First-principles data

rock-salt NpSe was studied in HSE, where its theoretical bandgap equals 0.00 eV.
Within PBE0-1/3, Cd₆S₂Se₃Te in #8 (-0.8% (001) biaxial strain) is found to have a theoretical bandgap of 2.43 eV.
Within RS-DDH, double perovskite Ca₃WO₆ (pressurized to 1.5 GPa) is found to have a theoretical bandgap of 5.33 eV. As measured, Ca3WO6 (P21/c) at ambient pressure has a band gap of 3.6 eV (powder, diffuse reflectance).
U2N3 in P-3m1 was studied in GGA-PBEsol, where its theoretical bandgap equals 0.00 eV.
Within r²SCAN, Pt2AuSn4 in R-3m (+3% biaxial strain in the (0001) plane, other dimensions held) is found to have a theoretical bandgap of 0.00 eV.
Mg₄NiRhPt₂Sb₄ in #23 was studied in HSE, where its theoretical bandgap equals 0.00 eV.
Within LDA, ordered Sn₀.₂₅Si₀.₇₅Pb₂ in #156 is found to have a theoretical bandgap of 0.00 eV.
Within HSE, Fe₄CoPd₂Ni in #139 (-1.2% (001) biaxial strain) is found to have a theoretical bandgap of 0.00 eV.
Within HSE, Ta₇Co in #139 is found to have a theoretical bandgap of 0.00 eV.
Sb4TeSe3Cl4 in P3m1 was studied in LDA, where its theoretical bandgap equals 0.67 eV.
Within HSE, Na2AgBi3ZrS8 in C2/m is found to have a theoretical bandgap of 1.82 eV.
Ni₅GaAs in #123 was studied in HISS, where its theoretical bandgap equals 0.00 eV.
Bi2Se in P-3m1 (+2.25% shear strain between [11-20] and [1-100]) was studied in HSE03, where its theoretical bandgap equals 0.00 eV.
Within PBEsol+SOC, Hf₃IrCu₂Al₃ in #189 (pressurized to 12 GPa) is found to have a theoretical bandgap of 0.00 eV.
Within GGA-PBEsol, Ba₂FePbF₆ in #123 is found to have a theoretical bandgap of 0.00 eV.
Within TM, In₃Ga₂AsSb₄ in #44 is found to have a theoretical bandgap of 0.00 eV.
Hf₄NbN₄ in #87 was studied in WC, where its theoretical bandgap equals 0.00 eV.
Within mTASK, W3MoO12 in I4mm (at 6 GPa) is found to have a theoretical bandgap of 1.11 eV.
KHBr₂ in #140 (applied [001]–[100] shear of +3%) was studied in LDA, where its theoretical bandgap equals 4.05 eV.
LaTlS2 in R-3m was studied in HSE, where its theoretical bandgap equals 2.74 eV.
Within r2SCAN+D3(BJ), C2N2Te2 in P212121 (at 2 GPa) is found to have a theoretical bandgap of 2.11 eV.
Within LDA, chrysene (C₁₈H₁₂) (pressurized to 1 GPa) is found to have a theoretical bandgap of 2.29 eV. Experiment gives C18H12 (C2/c) at ambient pressure an optical gap of 3.3 eV (20 K, transmission EELS).
NiOF₃ in #12 (ε = -2.4% along [010], all other strain components zero) was studied in rVV10 (remark: doubtful: the cell isn't fully relaxed), where its theoretical bandgap equals 0.00 eV.
Within HISS, NbNi₃Si₂ in #12 is found to have a theoretical bandgap of 0.00 eV.